[SevenNet-0 (machine-learned potential)] Hf5ZrN6 [P-6m2, #187], at 8 GPa: average volume per atom = 11.5 Å³ per atom
[PET-OMat-S (machine-learned potential)] Ta3NbO10 [Cm, #8], -1.5% biaxial strain in the (100) plane: average volume per atom = 14.0 Å³ per atom
[r²SCAN] In2GaAlS5O [Cm, #8], -2.4% uniaxial strain along [010]: average volume per atom = 19.0 Å³ per atom
[PW91] zinc-blende gallium(III) antimonide [F-43m, #216], +3% biaxial strain in the (001) plane: average volume per atom = 30.8 Å³ per atom
[GGA-PBEsol] cubic lanthanum aluminium oxide, -1.5% biaxial strain in the (001) plane: average volume per atom = 10.6 Å³ per atom; vs measured: unstrained LaAlO3 (Pm-3m): volume = 11.11 Å³/atom (diffraction)
[EAM (force field)] FePd3Co3Al [P-4m2, #115]: average volume per atom = 13.3 Å³ per atom
[GGA-PBEsol] Mg2TiSiO6 [R3, #146]: average volume per atom = 9.5 Å³ per atom
[MACE-MPA-0 (machine-learned potential)] HfTi3O8 [P2, #3], -1% uniaxial strain along [001]: average volume per atom = 11.0 Å³ per atom